Computed values

AgSnSe2 [R-3m]
functional: r²SCAN+rVV10
calculated bandgap energy: 0.0 eV

Mg2 Nb2 O7 [C2/m, No. 12]
functional: DFT (r2SCAN)
calculated bandgap energy: 3.9 eV

N1 Sb1 Th1 [C2/m, No. 12]
functional: r²SCAN+rVV10
calculated bandgap energy: 0.0 eV

N4 O9 Ra3 Si6 [P3, No. 143]
functional: DFT (r2SCAN)
calculated bandgap energy: 4.8 eV

SiAs4Te7 [P-3m1]
functional: hybrid DFT (HSE06)
calculated bandgap energy: 0.4 eV

K2 Te2 Zn1 [Ibam, No. 72]
functional: hybrid DFT (HSE06)
calculated bandgap energy: 2.9 eV
experiment: band gap = 3.0 eV (powder, optical)

Ca1 O8 V2 Zr1 [I-4m2, No. 119]
functional: DD-RSH-CAM with spin-orbit coupling
calculated bandgap energy: 5.3 eV

V2N [Pnnm]
functional: DFT (r2SCAN)
calculated bandgap energy: 0.0 eV

B1 F2 K1 O3 Zn2 [R32, No. 155]
functional: DFT (r2SCAN)
calculated bandgap energy: 4.1 eV

Cs1 Se2 Te4 [P1, No. 1]
functional: hybrid DFT (HSE06)
calculated bandgap energy: 1.2 eV

Cl1 H3 Li4 O3 [P2_1/m, No. 11]
functional: hybrid DFT (HSE06)
calculated bandgap energy: 6.6 eV

Cd1 S1 Se1 Zn1 [R3m, No. 160]
functional: G0W0 with spin-orbit coupling
calculated bandgap energy: 1.9 eV
experiment: Cd0.5Zn0.5S0.5Se0.5 (wurtzite, P63mc): band gap = 2.43 eV (film, 300 K, optical transmission)

CaY4Si3O13 [P63]
functional: hybrid DFT (HSE06)
calculated bandgap energy: 6.4 eV

Ca3 Mo1 O6 [P2_1/c, No. 14]
functional: hybrid DFT (HSE06)
calculated bandgap energy: 3.8 eV

Cr1 Ni1 Te4 [C2/m, No. 12]
functional: DFT (r2SCAN)
calculated bandgap energy: 0.0 eV

Zn2Sn2SbP3 [C2]
functional: G0W0 with spin-orbit coupling
calculated bandgap energy: 1.0 eV

Al1 As1 Ga2 Se3 [Cm, No. 8]
functional: HSEsol
calculated bandgap energy: 1.3 eV

S3 Sb1 Y1 [P2_1/m, No. 11]
functional: hybrid DFT (HSE06)
calculated bandgap energy: 1.6 eV

Ga1 Ge1 Li1 [P6_3mc, No. 186]
functional: r²SCAN+rVV10
calculated bandgap energy: 0.0 eV

Ba1 Ca2 N4 U1 [Fmm2, No. 42]
functional: hybrid DFT (HSE06)
calculated bandgap energy: 2.2 eV

Hf5 K4 O12 [P-3m1, No. 164]
functional: hybrid DFT (HSE06)
calculated bandgap energy: 4.7 eV

Cu1 Ga1 S1 Te1 [Cc, No. 9]
functional: HSEsol
calculated bandgap energy: 1.7 eV

Ag1 In1 S1 Se1 [I2_12_12_1, No. 24]
functional: r²SCAN+rVV10
calculated bandgap energy: 0.6 eV

Ga2 Sn1 Te1 [I-42d, No. 122]
functional: hybrid DFT (HSE06)
calculated bandgap energy: 0.6 eV